Simulation summary

When tetragonal Li₂HfZnIn₂ in No. 107 is calculated with hybrid DFT (HSE06), the density of states within about 0.4 eV of the Fermi level is 0.293 states/eV per atom and the energy of mixing from Li2HfZn3 and Li2HfIn3 in the P4/mmm structure is -10.07 meV/atom.

When orthorhombic La₆Cu₃Ni in No. 38 is calculated with DFT (r2SCAN) (remark: without LO-TO splitting), the highest zone-center phonon is 120 cm-1.

When monoclinic BaSrHf₃S₈ in No. 8 is calculated with DD-r2SCANH, the calculated smallest direct gap is 3.240 eV.

When MgRuNiAl in F-43m is calculated with hybrid DFT (HSE06), the lowest optical phonon at the zone centre (negative if imaginary) is 210.6 cm⁻¹.

We ran PET-OMat-S (machine-learned potential) on tetragonal HfNi₆Al in No. 123 and found that its lowest optical phonon at the zone centre (negative if imaginary) is 126.0 cm⁻¹.

We ran SevenNet-l3i5 (machine-learned potential) on hexagonal Hf₂GeN in No. 194 (+2.4% equibiaxial strain in (0001)) and found that its lowest optical phonon at the zone centre (negative if imaginary) is 51.89 cm⁻¹.

When monoclinic silicon in No. 11 (pressurized to 6 GPa) is calculated with DFT-PBEsol (remark: without LO-TO splitting), the highest zone-center phonon is 574 cm-1. In the lab, Si (Fd-3m) at ambient pressure shows a highest zone-centre phonon of 521 cm⁻¹ (at room temperature, by Raman spectroscopy).

We ran DFT (r2SCAN) on epsilon-titanium monoxide and found that its lowest optical phonon at the zone centre (negative if imaginary) is 254.5 cm⁻¹.